Computed values

- wurtzite-derived Mg$_{2}$PN$_{3}$: HSE06 calculated band gap 5.08 eV [experimental value: band gap 5.0 eV (powder, diffuse reflectance)]
- W$_{5}$Mo$_{4}$ (C2/m): HSE06 calculated band gap 0.00 eV